How well do first-principles methods describe stillwellite-type SrBPO5?

Lattice constant a. Calculations give 6.875 Å with HSE06. Experiment gives 6.885 Å (diffraction) and 6.849 Å (trigonal).

Density. Calculations give 3.8 g/cm³ with r2SCAN+rVV10, 3.75 g/cm³ with r2SCAN and 3.73 g/cm³ with HSE06. Measurements give 3.77 g/cm³ (trigonal, experimental density) and 3.699 g/cm³ (trigonal, X-ray density).

Lattice constant c. Calculations give 6.831 Å with HSE06. Measurements give 6.87 Å (diffraction).

Volume. Calculations give 11.6 Å³/atom with r2SCAN, 11.45 Å³/atom with r2SCAN+rVV10 and 11.66 Å³/atom with HSE06. Experiment gives 11.54 Å³/atom (diffraction) and 11.75 Å³/atom (diffraction).